First-principles data

According to GGA-PBEsol, ZnTe [P6$_{3}$mc, hexagonal] ((0001) biaxial strain, ε = -1%) has a calculated smallest direct gap of 1.281 eV. Experiment gives unstrained ZnTe (zincblende, F-43m) a band gap of 2.28 eV (300 K).
At the GGA-PBE level, spinel CoNi$_{2}$S$_{4}$ [Fd$\bar{3}$m, cubic] ((001) biaxial strain, ε = +2.4%) shows a calculated band gap of 0.00 eV. In experiments on unstrained CoNi2S4 (spinel, Fd-3m), the band gap is 0 eV (metallic, no gap).
At the GGA-PBEsol level, Zn$_{2}$SnGeO$_{6}$ [R3, rhombohedral] ((0001) biaxial strain, ε = -1.6%) shows a volume of 10.3 Å³/atom.
At the PET-OMat-S (machine-learned potential) level, HfSiO$_{4}$ [C2/m, monoclinic] (lattice parameters set to HfTiO$_{4}$ values) (remark: without LO-TO splitting) shows a highest zone-center phonon of 710 cm-1. When unstrained HfSiO4 (I41/amd) is measured, the highest zone-centre phonon is 1022 cm⁻¹ (powder, Raman spectroscopy).
At the GGA-PBE level, ScCu2GaO4 [P-3m1] shows an elastic constant C33 of 397.6 GPa, an elastic constant C44 of 25.35 GPa, a Poisson's ratio (Hill average) of 0.341, a longitudinal speed of sound in a polycrystal of 6.300 km/s, a transverse speed of sound in a polycrystal of 3.098 km/s and an elastic Debye temperature of 449.6 K.
At the rev-vdW-DF2 level, ordered W$_{0.25}$Mo$_{0.75}$Te$_{2}$ [Imm2, orthorhombic] (pressurized to 3 GPa) shows a hole mass (harmonic mean over directions) of 0.752 m_e.
According to GGA-PBEsol, Sc$_{2}$GaAl$_{3}$N$_{6}$ [Cm, monoclinic] has a formation energy of -1.38 eV/atom.
According to GGA-PBEsol, AlSb [R$\bar{3}$m, rhombohedral] (pressurized to 8 GPa) (remark: without LO-TO splitting) has a highest zone-center phonon of 245 cm-1. Experiment gives AlSb (F-43m) at ambient pressure a highest zone-centre phonon of 319 cm⁻¹ (infrared reststrahlen reflectivity).
According to GGA-PBE, TaMo$_{3}$S$_{8}$ [P$\bar{6}$m2, hexagonal] (remark: doubtful: it includes the strain energy of another functional's geometry) has a formation energy of -0.90 eV/atom.
At the r²SCAN level, AgCu$_{3}$Ni$_{2}$Sn$_{2}$ [Pmm2, orthorhombic] (+1.5% axial strain along [100] at fixed cross-section) shows a density of states within about 0.2 eV of the Fermi level of 0.427 states/eV per atom, an energy relative to the unstrained cell of 1.737 meV/atom and a uniaxial stress, positive in tension of 2.756 GPa.
According to GGA-PBE, Rb$_{2}$S$_{3}$ [Cmc2$_{1}$, orthorhombic] has a lattice constant a of 7.564 Å, a lattice constant b of 10.70 Å, a lattice constant c of 7.940 Å, a density of 2.762 g/cm³, a mean distance to the nearest neighbour of 2.591 Å and a shortest distance from Rb to its first shell of neighbours of 3.276 Å. In the lab, it shows a = 7.513, b = 10.375, c = 7.769 Å (diffraction, on the paper's own axes) and a density of 2.68 g/cm³.
According to GGA-PBE, PtNi$_{5}$Al$_{2}$ [R$\bar{3}$m, rhombohedral] (pressurized to 6 GPa) has a change in volume of -2.984 %.